Calculated properties

formula	space group	system	method	remark	result	measured
AuPd	-	slab model of the (11-20) surface, about 8 Å thick	PBEsol	-	cell parameter a 4.656 Å; length of lattice vector b 4.846 Å; average nearest-neighbor distance 2.702 Å	-
Mo3S5Se	-	free-standing 2D crystal	HSE06	doubtful: it includes the strain energy of another functional's geometry	enthalpy of mixing from the two-dimensional end members MoSe2 and MoS2 of the same structure type 0.091 meV per atom	-
gamma AlTi	-	-	PBEsol	-	heat of formation -0.4 eV atom⁻¹	formation enthalpy = -72.7 kJ/mol
GeO8Ti2Zr	Pm	-	r2SCAN	-	cell parameter a 6.000 Å; length of lattice vector b 3.781 Å; lattice parameter c 9.090 Å; ρ 3.122 g/cm³; average nearest-neighbor distance 1.837 Å; β (conventional cell) 91.68 °	-